NaCl-type CsF, structure relaxed at the r²SCAN level by mBJ → computed bandgap 7.61 eV; vs experimental value: band gap 9.9 eV
FeBaF4 (space group Cmc2_1, #36) by HSEsol (remark: in its own antiferromagnetic order) → total magnetic moment per atom 0.00 μB/atom
rock salt SnTe by optB86b-vdW → cell length a 6.358 Å; vs experimental value: a = 6.28 Å (cubic)
Ca2N (space group R-3m, #166) by OFR2 → volume per atom 23.4 Å³/atom; vs experimental value: volume 24.02 Å³/atom (298 K, diffraction)
alpha-TeO2 (space group P41212) by r2SCAN (remark: of the electrons alone, at long wavelengths) → birefringence Δn 0.144; vs experimental value: size of the birefringence 0.16 (paratellurite, single crystal, at 589 nm)
Ti4O7 (space group P-1, #2), cell and ions relaxed in r2SCAN+U by r2SCAN+U with independent particles and HSE06's gap, where absorption reaches 1 per μm → computed optical (excitonic) gap 1.26 eV; vs experimental value: Ti4O7 (phase not stated): optical gap 0.25 eV (low-temperature phase, approximate, optical absorption onset)
hcp Ho by HSE06+D3 (remark: 4f moments left out) → total magnetic moment per atom 0.65 μB/atom; vs experimental value: saturation moment per atom 10.3 μB (observed saturation moment)
AgInTe2 (space group I-42d), on the r2SCAN+rVV10 structure by r2SCAN0 → computed bandgap 1.83 eV; vs experimental value: band gap 0.95 eV (chalcopyrite)
USi3 (space group Pm-3m) by PET-OMATPES (a learned potential that was trained on r2SCAN), at its own relaxed structure and not DFT's → ΔH_f -0.28 eV per atom; vs experimental value: formation enthalpy -128.9 kJ/mol (tellurium reaction calorimetry)
NiPS3 (space group C2/m, #12), r2SCAN+rVV10 optimized structure by G0W0@r2SCAN+U → computed direct gap E_g^dir 3.41 eV; vs experimental value: band gap 1.6 eV
rock salt MgO by revPBE+D3 → zone-centre transverse optical phonon frequency 409 cm⁻¹; vs experimental value: zone-centre TO phonon 393 cm⁻¹ (rocksalt)
infinite-layer NiLaO2 by PBE+D3 (remark: in its own antiferromagnetic order) → total magnetic moment per atom 0.00 μB/atom
chalcopyrite AlAgS2 by HSE06 → computed bandgap 3.14 eV; vs experimental value: band gap 3.13 eV (chalcopyrite)
Cu2CeSi2 (space group I4/mmm, #139) by vdW-DF-cx → ΔH_f -0.58 eV per atom
AuHf (space group P4/nmm, #129) by optB86b-vdW → ΔH_f -0.57 eV per atom
antifluorite Na2S by PBE → ΔH_f -1.08 eV per atom; vs experimental value: formation enthalpy -365 kJ/mol, or -1.26 eV/atom (298 K, thermochemical tables)